HSE06 gives ScB3O6 (C2) a calculated direct band gap of 6.54 eV, a mass per unit volume of 2.49 g/cm3 and a ΔE vs. competing phases of 18 meV/atom.

r2SCANh gives LuWO4 (P2/c) a calculated direct band gap of 1.43 eV, a calculated E_g^SOC of 1.28 eV, a mass per unit volume of 10.01 g/cm3 and a ΔE vs. competing phases of 55 meV/atom.

r2SCANh predicts that Ba3Sr4O7 (Immm) has a calculated direct band gap of 3.65 eV, a mass per unit volume of 5.50 g/cm3 and a ΔE vs. competing phases of 37 meV/atom.

HSE06 gives Tl₄SrCl₆ (R-3c, rhombohedral) a calculated direct band gap of 4.59 eV.

HSE06 gives ordered InTe₀.₅Se₀.₅ (Pm, monoclinic) a calculated direct band gap of 1.13 eV and a calculated E_g^SOC of 1.05 eV.

HSE06 gives Cu₂MgIn₂S₅ (C222, orthorhombic) a calculated direct band gap of 1.54 eV and a calculated E_g^SOC of 1.53 eV.

In the lab, Bi2Te3 (R-3m) shows a smallest direct gap of 0.18 eV and a band gap of 0.13 eV (298 K). HSE06 gives rhombohedral Bi2Te3 (R-3m) a calculated direct band gap of 1.06 eV and a calculated E_g^SOC of 0.00 eV.

Measurements on PbHfO3 (perovskite, Pbam) find a band gap of 3.4 eV (optical measurement). HSE06 predicts that cubic PbHfO₃ has a calculated direct band gap of 3.51 eV.

In the lab, BiSb3Te6 (alloy, R-3m) shows a band gap of 0.17 eV (FTIR absorption edge). HSE06 gives BiSb₃Te₆ (R-3m, rhombohedral) a calculated direct band gap of 0.57 eV and a calculated E_g^SOC of 0.06 eV.

HSE06 gives MgCdZn₂Te₄ (I-4, tetragonal) a calculated direct band gap of 2.31 eV and a calculated E_g^SOC of 2.02 eV.

In experiments on BaBrF (P4/nmm), the optical gap is 7.6 eV (excitation spectrum threshold). HSE06 predicts that matlockite-type BaBrF has a calculated direct band gap of 6.06 eV.

r2SCAN+U predicts that Cu₂MoO₄ (Fddd, orthorhombic) has a calculated direct band gap of 1.77 eV.